Simulation summary

When ordered Sn₀.₁₂₅Si₀.₃₇₅Ge₀.₅ (space group No. 215) (-0.75% isotropic strain within the (111) plane) is calculated with DFT-PBEsol, the lattice parameter a is 5.665 Å, the ρ is 4.508 g/cc, the average distance from each atom to its closest neighbor is 2.433 Å, the min. Ge–1NN distance is 2.414 Å and the longest Ge bond length in the first coordination shell is 2.569 Å.
When SnMgGe₂N₄ (space group No. 8) is calculated with DFT-PBEsol, the lattice parameter a is 8.930 Å, the unit-cell edge length b is 5.575 Å, the length of lattice vector c is 5.118 Å, the ρ is 5.364 g/cc, the average distance from each atom to its closest neighbor is 1.909 Å and the interaxial angle β in the conventional cell is 123.2 deg.
When EuGa₂Ge₄ (space group No. 63) is calculated with PBE+U, the lattice parameter a is 4.246 Å, the unit-cell edge length b is 11.54 Å and the length of lattice vector c is 13.11 Å.
When Sn5SSe4 (space group R-3m) (-0.5% biaxial strain in the (0001) plane) is calculated with DFT-PBEsol, the lattice parameter a is 4.157 Å, the length of lattice vector c is 51.40 Å, the ρ is 6.097 g/cc, the average distance from each atom to its closest neighbor is 2.941 Å, the min. Sn–1NN distance is 2.884 Å and the longest Sn bond length in the first coordination shell is 2.967 Å.
When WIrO₄ (space group No. 47) ([100] axis strained uniaxially by +0.5%) is calculated with DFT-PBE, the lattice parameter a is 3.041 Å, the unit-cell edge length b is 6.675 Å, the length of lattice vector c is 6.709 Å, the ρ is 10.73 g/cc, the average distance from each atom to its closest neighbor is 1.987 Å and the min. W–1NN distance is 1.949 Å.
When AuSbS₂ (space group No. 156) (pressurized to 1 GPa) is calculated with DFT-PBEsol, the lattice parameter a is 4.435 Å, the length of lattice vector c is 5.800 Å, the ρ is 6.434 g/cc, the average distance from each atom to its closest neighbor is 2.435 Å, the min. S–1NN distance is 2.434 Å and the longest S bond length in the first coordination shell is 2.616 Å.
We ran PBE+D3(BJ) on CdTe₅ (space group No. 53) and found that its lattice parameter a is 7.889 Å, its unit-cell edge length b is 6.118 Å, its length of lattice vector c is 7.669 Å, its ρ is 6.734 g/cc, its average distance from each atom to its closest neighbor is 3.009 Å and its min. Cd–1NN distance is 3.059 Å.
We ran DFT-PBEsol on Mn5O8 (space group C2/m) (-1.2% uniaxial strain along [010]) (remark: doubtful: this method may have relaxed the cell to another structure than the given one) and found that its lattice parameter a is 9.599 Å, its unit-cell edge length b is 5.590 Å, its length of lattice vector c is 4.872 Å, its ρ is 5.183 g/cc, its average distance from each atom to its closest neighbor is 1.883 Å and its min. O–1NN distance is 1.854 Å. Experiment gives Mn5O8 (C2/m) a = 10.325 Å (9 K, neutron powder diffraction, on the paper's own axes). Experiment gives unstrained Mn5O8 (monoclinic, C2/m) a density of 4.85 g/cm³ (293 K).
We ran PBE+U on SrCoGeO₄ (space group No. 62) and found that its lattice parameter a is 11.89 Å, its unit-cell edge length b is 6.727 Å and its length of lattice vector c is 5.083 Å.
We ran DFT-PBEsol on Cu₂O (space group No. 224) and found that its lattice parameter a is 4.232 Å, its ρ is 6.269 g/cc, its average distance from each atom to its closest neighbor is 1.833 Å, its min. Cu–1NN distance is 1.833 Å and its longest Cu bond length in the first coordination shell is 1.833 Å. When it is measured, a = 4.27 Å and the density is 6.04 g/cm³ (298 K).
We ran DFT-PBEsol on Ni₂Cu₃ (space group No. 139) ([110] axis strained uniaxially by +3%) and found that its lattice parameter a is 2.507 Å, its length of lattice vector c is 17.46 Å, its ρ is 9.329 g/cc, its average distance from each atom to its closest neighbor is 2.451 Å, its min. Cu–1NN distance is 2.449 Å and its longest Cu bond length in the first coordination shell is 2.550 Å.
We ran DFT-PBEsol on Cs₂ZnSeSO₆ (space group No. 166) and found that its lattice parameter a is 5.522 Å, its length of lattice vector c is 41.96 Å, its ρ is 4.840 g/cc, its average distance from each atom to its closest neighbor is 1.949 Å, its min. Cs–1NN distance is 3.077 Å and its longest Cs bond length in the first coordination shell is 3.751 Å.
When ordered Hf₀.₅Zr₀.₅CO₄ (space group No. 119) is calculated with DFT-PBEsol, the lattice parameter a is 6.386 Å, the length of lattice vector c is 5.438 Å, the ρ is 6.316 g/cc, the average distance from each atom to its closest neighbor is 1.522 Å, the min. O–1NN distance is 1.398 Å and the longest O bond length in the first coordination shell is 1.398 Å.
When ZrSnTe4 (space group P-3m1) (+0.5% biaxial strain in the (0001) plane) is calculated with r²SCAN+D3(BJ), the lattice parameter a is 4.072 Å, the length of lattice vector c is 13.38 Å, the ρ is 6.227 g/cc, the average distance from each atom to its closest neighbor is 2.927 Å, the min. Sn–1NN distance is 2.935 Å and the longest Sn bond length in the first coordination shell is 2.935 Å.
We ran DFT-PBEsol on Ca₂FeMoO₆ double perovskite (+1.5% isotropic strain within the (010) plane) (remark: doubtful) and found that its lattice parameter a is 5.372 Å, its unit-cell edge length b is 5.295 Å, its length of lattice vector c is 9.315 Å, its ρ is 5.015 g/cc, its average distance from each atom to its closest neighbor is 2.012 Å and its min. O–1NN distance is 1.916 Å. Measurements on Ca2FeMoO6 (P21/c) find b = 5.522 Å (295 K, powder diffraction, on the paper's own axes).
When Ba₅VSn₄O₁₅ (space group No. 65) is calculated with PBE+U, the lattice parameter a is 5.858 Å, the unit-cell edge length b is 29.29 Å and the length of lattice vector c is 4.147 Å.
When ordered Ba₀.₂₅Sr₀.₇₅F₂ (space group No. 166) is calculated with DFT-PBEsol, the lattice parameter a is 4.155 Å, the length of lattice vector c is 40.67 Å, the ρ is 4.522 g/cc, the average distance from each atom to its closest neighbor is 2.499 Å, the min. Sr–1NN distance is 2.475 Å and the longest Sr bond length in the first coordination shell is 2.530 Å.
When TaPtSi (space group No. 216) (pressurized to 16 GPa) is calculated with DFT-PBE, the lattice parameter a is 5.862 Å, the ρ is 13.32 g/cc, the average distance from each atom to its closest neighbor is 2.538 Å and the Ta-site bond length averaged over the 4 nearest neighbours is 2.538 Å.
We ran DFT-PBEsol on cubic perovskite LiBaH₃ and found that its lattice parameter a is 3.958 Å, its ρ is 3.945 g/cc and its average distance from each atom to its closest neighbor is 2.143 Å. As measured, it has a = 4.023 Å (inverse cubic perovskite, 298 K, XRD) and a density of 3.756 g/cm³ (perovskite, X-ray powder diffraction).
We ran DFT-PBE on GaSn₃ (space group No. 225) (pressurized to 1.5 GPa) and found that its lattice parameter a is 7.406 Å, its ρ is 6.964 g/cc, its average distance from each atom to its closest neighbor is 3.207 Å, its min. Sn–1NN distance is 3.207 Å, its longest Sn bond length in the first coordination shell is 3.207 Å and its ΔV/V0 is -3.112 %.
When ordered Sn₀.₅Si₀.₅O₂ (space group No. 47) (pressurized to 20 GPa) is calculated with DFT-PBE, the lattice parameter a is 2.927 Å, the unit-cell edge length b is 6.234 Å, the length of lattice vector c is 6.335 Å, the ρ is 6.056 g/cc, the average distance from each atom to its closest neighbor is 1.845 Å and the min. Sn–1NN distance is 1.904 Å.
We ran DFT-PBEsol on La₂RuAlO₆ (space group No. 123) (pressurized to 3 GPa) and found that its lattice parameter a is 3.839 Å, its length of lattice vector c is 7.663 Å, its ρ is 7.380 g/cc, its average distance from each atom to its closest neighbor is 2.049 Å and its Ru-site bond length averaged over the 6 nearest neighbours is 1.945 Å.
When Cu₂NF (space group No. 115) (-1.6% isotropic strain within the (001) plane) is calculated with DFT-PBE, the lattice parameter a is 2.894 Å, the length of lattice vector c is 5.668 Å, the ρ is 5.600 g/cc, the average distance from each atom to its closest neighbor is 1.955 Å, the min. Cu–1NN distance is 1.879 Å and the longest Cu bond length in the first coordination shell is 1.879 Å.
We ran DFT-PBEsol on Sn5Ge (space group F222) (-3% biaxial strain in the (001) plane) and found that its lattice parameter a is 3.021 Å, its unit-cell edge length b is 7.818 Å, its length of lattice vector c is 24.96 Å, its ρ is 7.506 g/cc, its average distance from each atom to its closest neighbor is 2.912 Å and its min. Ge–1NN distance is 2.817 Å.
When NbWS₂Se₂ (space group No. 156) (+3% isotropic strain within the (0001) plane) is calculated with PBE+D3(BJ), the lattice parameter a is 3.383 Å, the length of lattice vector c is 12.22 Å, the ρ is 6.836 g/cc, the average distance from each atom to its closest neighbor is 2.499 Å, the min. Nb–1NN distance is 2.464 Å and the longest Nb bond length in the first coordination shell is 2.603 Å.
We ran DFT-r2SCAN on Pd₂Si (space group No. 194) (pressurized to 6 GPa) and found that its lattice parameter a is 4.143 Å, its length of lattice vector c is 5.534 Å, its ρ is 9.726 g/cc, its average distance from each atom to its closest neighbor is 2.516 Å and its mean first-shell distance ⟨R⟩ for the Pd site is 2.719 Å. When Pd2Si (P-62m) at ambient pressure is measured, the density is 9.59 g/cm³.
We ran DFT-PBE on Nb₃VO₈ (space group No. 10) (-4.5% isotropic strain within the (001) plane) and found that its lattice parameter a is 4.613 Å, its unit-cell edge length b is 2.851 Å, its length of lattice vector c is 10.15 Å, its ρ is 5.696 g/cc, its average distance from each atom to its closest neighbor is 1.981 Å and its min. V–1NN distance is 1.974 Å.
We ran DFT-PBE on spinel GeFe₂O₄ ([111] axis strained uniaxially by -1.6%) and found that its lattice parameter a is 8.444 Å, its ρ is 5.482 g/cc, its average distance from each atom to its closest neighbor is 1.893 Å, its min. O–1NN distance is 1.801 Å, its longest O bond length in the first coordination shell is 1.801 Å and its mean transverse normal strain is 0.629 %. In experiments on unstrained GeFe2O4 (Fd-3m), a = 8.413 Å (diffraction). In experiments on unstrained GeFe2O4 (brunogeierite, Fd-3m), the density is 5.51 g/cm³ (calculated from X-ray cell).
When GaN is calculated with DFT-PBEsol, the lattice parameter a is 3.183 Å, the length of lattice vector c is 5.185 Å, the ρ is 6.113 g/cc, the average distance from each atom to its closest neighbor is 1.946 Å, the min. N–1NN distance is 1.946 Å and the longest N bond length in the first coordination shell is 1.953 Å. In the lab, it shows a = 3.18, c = 5.17 Å (hexagonal, 300 K) and a density of 6.1 g/cm³ (hexagonal, 293 K).
We ran DFT-PBE on La4HfTi3O14 (space group R-3m) and found that its lattice parameter a is 7.470 Å, its length of lattice vector c is 18.30 Å, its ρ is 6.207 g/cc, its average distance from each atom to its closest neighbor is 2.085 Å, its min. O–1NN distance is 2.002 Å and its longest O bond length in the first coordination shell is 2.289 Å.
We ran DFT-PBEsol on NiMn (space group No. 123) ([001] axis strained uniaxially by -1.5%) and found that its lattice parameter a is 2.494 Å, its length of lattice vector c is 3.519 Å, its ρ is 8.620 g/cc, its average distance from each atom to its closest neighbor is 2.491 Å, its min. Ni–1NN distance is 2.491 Å and its longest Ni bond length in the first coordination shell is 2.494 Å. In experiments on unstrained NiMn (P4/mmm), a = 2.61, c = 3.49 Å (diffraction).
We ran PBE+U on AgCoVO₄ (space group No. 62) and found that its lattice parameter a is 9.544 Å, its unit-cell edge length b is 6.788 Å and its length of lattice vector c is 5.366 Å.